formula & symmetry & case & lab value & theory & result \\
\hline
anatase TiO$_2$ & - & - & a = 3.784, c = 9.507 Å (anatase), density 3895 kg/m³ (anatase, theoretical (X-ray) density) & HSE & unit-cell edge length a 3.762 Å; cell parameter along the c axis 9.602 Å; volumetric mass density 3.903 g/cm3; mean nearest-neighbour (NN) spacing 1.928 Å; minimum distance from Ti to its nearest neighbors 1.928 Å; longest Ti–neighbour distance in the first coordination sphere 1.980 Å \\
M'-LuTaO4 & P2/c & +2% biaxial strain in the (100) plane & LuTaO4 (M'-type fergusonite, P2/a, P2/c): a = 5.237, b = 5.424, c = 5.058 Å (ceramic, P2/a setting, powder XRD, on the paper's own axes); unstrained LuTaO4 (phase not stated): density 9.75 g/cm³ & r²SCAN & unit-cell edge length a 5.009 Å; b-axis length 5.531 Å; cell parameter along the c axis 5.356 Å; volumetric mass density 9.449 g/cm3; mean nearest-neighbour (NN) spacing 1.979 Å; minimum distance from Lu to its nearest neighbors 2.245 Å \\
CI$_3$F & Pnma & at 6 GPa & - & HSE06+D3 & unit-cell edge length a 7.841 Å; b-axis length 9.817 Å; cell parameter along the c axis 6.382 Å; volumetric mass density 5.567 g/cm3; mean nearest-neighbour (NN) spacing 1.817 Å; mean distance between the I site and its first-shell neighbors 2.116 Å \\
Ag$_5$Se$_2$Cl & C2/m & +1.6% biaxial strain in the (001) plane & - & HSE & unit-cell edge length a 7.139 Å; b-axis length 7.281 Å; cell parameter along the c axis 7.934 Å; volumetric mass density 6.637 g/cm3; mean nearest-neighbour (NN) spacing 2.624 Å; minimum distance from Ag to its nearest neighbors 2.525 Å \\
Ti$_6$NbAl$_5$ & P2/m & at 4 GPa & - & r²SCAN & unit-cell edge length a 4.697 Å; b-axis length 5.884 Å; cell parameter along the c axis 6.925 Å; volumetric mass density 4.501 g/cm3; mean nearest-neighbour (NN) spacing 2.750 Å; minimum distance from Nb to its nearest neighbors 2.763 Å \\
Hg$_3$Cd$_3$SSe$_5$ & P3m1 & - & - & GGA-PBEsol & unit-cell edge length a 4.295 Å; cell parameter along the c axis 21.08 Å; volumetric mass density 6.736 g/cm3; mean nearest-neighbour (NN) spacing 2.619 Å \\
SnGe$_2$SSe$_2$ & Imm2 & - & - & r²SCAN & unit-cell edge length a 3.897 Å; b-axis length 5.749 Å; cell parameter along the c axis 12.96 Å; volumetric mass density 5.194 g/cm3; mean nearest-neighbour (NN) spacing 2.619 Å \\
Ag$_2$Cu$_3$Al$_5$ & Cm & -2.4% biaxial strain in the (100) plane & - & r²SCAN & unit-cell edge length a 12.53 Å; b-axis length 4.043 Å; cell parameter along the c axis 7.047 Å; volumetric mass density 6.108 g/cm3; mean nearest-neighbour (NN) spacing 2.472 Å; minimum distance from Al to its nearest neighbors 2.399 Å \\
h-W$_2$N$_3$ & - & at 6 GPa & W2N3 (P63/mmc) at ambient pressure: a = 2.89, c = 15.286 Å & r2SCAN+D3(BJ) & unit-cell edge length a 2.872 Å; cell parameter along the c axis 14.83 Å; volumetric mass density 12.85 g/cm3; mean nearest-neighbour (NN) spacing 2.036 Å; minimum distance from W to its nearest neighbors 1.995 Å; longest W–neighbour distance in the first coordination sphere 2.203 Å \\
SrTe$_3$ & P$\bar{4}$2$_1$m & at 1 GPa & - & HSE & unit-cell edge length a 7.796 Å; cell parameter along the c axis 4.232 Å; volumetric mass density 6.074 g/cm3; mean nearest-neighbour (NN) spacing 2.961 Å; minimum distance from Sr to its nearest neighbors 3.497 Å; longest Sr–neighbour distance in the first coordination sphere 4.232 Å \\
Mo3VS8 & P-6m2 & +0.75% biaxial strain in the (0001) plane & - & rev-vdW-DF2 & unit-cell edge length a 3.190 Å; cell parameter along the c axis 24.32 Å; volumetric mass density 4.613 g/cm3; mean nearest-neighbour (NN) spacing 2.400 Å; minimum distance from S to its nearest neighbors 2.359 Å; longest S–neighbour distance in the first coordination sphere 2.414 Å \\
ordered Hf$_{3.5}$Ti$_{0.5}$CN & Pmm2 & - & - & r²SCAN & unit-cell edge length a 3.265 Å; b-axis length 7.591 Å; cell parameter along the c axis 7.448 Å; volumetric mass density 12.14 g/cm3; mean nearest-neighbour (NN) spacing 2.214 Å \\
ErCr5Si3 & Cmcm & - & - & GGA-PBE & unit-cell edge length a 4.055 Å; b-axis length 11.45 Å; cell parameter along the c axis 11.06 Å \\
TaW$_3$S$_5$Te$_3$ & P3m1 & - & - & r2SCAN+D3(BJ) & unit-cell edge length a 3.339 Å; cell parameter along the c axis 25.94 Å; volumetric mass density 8.457 g/cm3; mean nearest-neighbour (NN) spacing 2.506 Å \\
TaWMoS6 & Cm & - & - & r2SCAN+D3(BJ) & unit-cell edge length a 12.23 Å; b-axis length 3.231 Å; cell parameter along the c axis 9.604 Å; volumetric mass density 6.607 g/cm3; mean nearest-neighbour (NN) spacing 2.412 Å; β (conventional cell) 120.1 deg \\
Co$_4$NiCu$_5$ & P3m1 & - & - & GGA-PBEsol & unit-cell edge length a 2.472 Å; cell parameter along the c axis 20.52 Å; volumetric mass density 9.358 g/cm3; mean nearest-neighbour (NN) spacing 2.445 Å \\
Sc$_3$CoPt$_2$ & P4/mmm & +1.5% biaxial strain in the (001) plane & - & GGA-PBEsol & unit-cell edge length a 3.271 Å; cell parameter along the c axis 9.351 Å; volumetric mass density 9.691 g/cm3; mean nearest-neighbour (NN) spacing 2.776 Å; minimum distance from Sc to its nearest neighbors 2.745 Å; longest Sc–neighbour distance in the first coordination sphere 3.271 Å \\
PdSnTeSe$_3$ & P2$_1$ & -1% uniaxial strain along [010] & - & r²SCAN & unit-cell edge length a 6.593 Å; b-axis length 6.094 Å; cell parameter along the c axis 7.948 Å; volumetric mass density 6.132 g/cm3; mean nearest-neighbour (NN) spacing 2.544 Å; minimum distance from Pd to its nearest neighbors 2.443 Å \\
LaHfP$_2$ & R$\bar{3}$m & - & - & GGA-PBEsol & unit-cell edge length a 3.876 Å; cell parameter along the c axis 19.61 Å; volumetric mass density 7.409 g/cm3; mean nearest-neighbour (NN) spacing 2.711 Å \\
La$_3$BiSe$_2$ & P$\bar{3}$m1 & at 0.5 GPa & - & r²SCAN & unit-cell edge length a 4.446 Å; cell parameter along the c axis 10.81 Å; volumetric mass density 7.032 g/cm3; mean nearest-neighbour (NN) spacing 3.110 Å; minimum distance from Bi to its nearest neighbors 3.248 Å; longest Bi–neighbour distance in the first coordination sphere 3.248 Å \\
Ti2W3Ni & C2 & at 8 GPa & - & r²SCAN & unit-cell edge length a 5.178 Å; b-axis length 7.919 Å; cell parameter along the c axis 4.986 Å; volumetric mass density 13.15 g/cm3; mean nearest-neighbour (NN) spacing 2.586 Å; minimum distance from Ti to its nearest neighbors 2.585 Å \\
Mn$_3$Sn$_2$ & Pnma & -1.5% biaxial strain in the (001) plane & Mn3Sn2 (Pnma): a = 7.555, b = 5.499, c = 8.584 Å (X-ray powder diffraction, on the paper's own axes) & GGA-PBEsol & unit-cell edge length a 7.148 Å; b-axis length 5.197 Å; cell parameter along the c axis 8.341 Å; volumetric mass density 8.622 g/cm3; mean nearest-neighbour (NN) spacing 2.544 Å; minimum distance from Sn to its nearest neighbors 2.565 Å \\
InGaAl3Sb5 & Cm & +0.8% biaxial strain in the (001) plane & - & r²SCAN & unit-cell edge length a 23.12 Å; b-axis length 4.452 Å; cell parameter along the c axis 6.203 Å; volumetric mass density 4.726 g/cm3; mean nearest-neighbour (NN) spacing 2.691 Å; minimum distance from In to its nearest neighbors 2.805 Å \\
AgHF2 & P63/mmc & +1.6% biaxial strain in the (0001) plane & - & HSE & unit-cell edge length a 3.878 Å; cell parameter along the c axis 9.148 Å; volumetric mass density 4.095 g/cm3; mean nearest-neighbour (NN) spacing 1.478 Å; minimum distance from F to its nearest neighbors 1.131 Å; longest F–neighbour distance in the first coordination sphere 1.131 Å \\
Ni$_{12}$AlSi$_3$ & P4/mmm & +4.5% uniaxial strain along [001] & - & r²SCAN & unit-cell edge length a 3.430 Å; cell parameter along the c axis 14.55 Å; volumetric mass density 7.912 g/cm3; mean nearest-neighbour (NN) spacing 2.426 Å; minimum distance from Al to its nearest neighbors 2.425 Å; longest Al–neighbour distance in the first coordination sphere 2.551 Å \\
ordered MnCo$_2$Si$_{0.5}$Ge$_{0.5}$ & P4/mmm & - & - & GGA-PBEsol & unit-cell edge length a 3.960 Å; cell parameter along the c axis 5.621 Å; volumetric mass density 8.408 g/cm3; mean nearest-neighbour (NN) spacing 2.418 Å \\
Cu$_2$BiInSe$_4$ & I$\bar{4}$2m & - & - & HSE & unit-cell edge length a 6.042 Å; cell parameter along the c axis 11.65 Å; volumetric mass density 5.987 g/cm3; mean nearest-neighbour (NN) spacing 2.533 Å \\
hexagonal FeGe & P6/mmm & +2.4% uniaxial strain along [11-20] & unstrained FeGe (hexagonal, P6/mmm): a = 5.003 Å (X-ray diffraction) & GGA-PBEsol & unit-cell edge length a 4.903 Å; cell parameter along the c axis 3.972 Å; volumetric mass density 7.609 g/cm3; mean nearest-neighbour (NN) spacing 2.446 Å; minimum distance from Ge to its nearest neighbors 2.443 Å; longest Ge–neighbour distance in the first coordination sphere 2.516 Å \\
Y$_3$Ni$_2$Ag$_3$ & P$\bar{6}$2m & -1% biaxial strain in the (0001) plane & - & r²SCAN & unit-cell edge length a 7.112 Å; cell parameter along the c axis 3.677 Å; volumetric mass density 7.296 g/cm3; mean nearest-neighbour (NN) spacing 2.804 Å; minimum distance from Ni to its nearest neighbors 2.791 Å; longest Ni–neighbour distance in the first coordination sphere 2.827 Å \\
ordered Ga$_{0.5}$Al$_{0.5}$P & P3m1 & -2% biaxial strain in the (0001) plane & - & GGA-PBEsol & unit-cell edge length a 3.769 Å; cell parameter along the c axis 6.393 Å; volumetric mass density 3.349 g/cm3; mean nearest-neighbour (NN) spacing 2.330 Å; minimum distance from Ga to its nearest neighbors 2.329 Å; longest Ga–neighbour distance in the first coordination sphere 2.355 Å \\
CoPd$_5$ & R32 & -2% biaxial strain in the (0001) plane & - & GGA-PBEsol & unit-cell edge length a 4.599 Å; cell parameter along the c axis 13.57 Å; volumetric mass density 11.85 g/cm3; mean nearest-neighbour (NN) spacing 2.650 Å; minimum distance from Co to its nearest neighbors 2.655 Å; longest Co–neighbour distance in the first coordination sphere 2.729 Å \\
Al$_2$HfVN$_4$ & R3m & - & - & GGA-PBEsol & unit-cell edge length a 2.967 Å; cell parameter along the c axis 29.04 Å; volumetric mass density 7.639 g/cm3; mean nearest-neighbour (NN) spacing 2.049 Å \\